{"compound": "double perovskite TaGaSr2O6", "space_group": "Fm-3m", "system": "+3% (110) biaxial strain", "method": "HSE06@PBE", "computed direct gap E_g,dir [eV]": 5.555}
{"compound": "zincblende BN", "system": "external pressure of 3 GPa", "measured": "BN (F-43m) at ambient pressure: volume 5.91 Å³/atom (diffraction)", "method": "MS2", "average volume per atom [Å³/atom]": 5.8}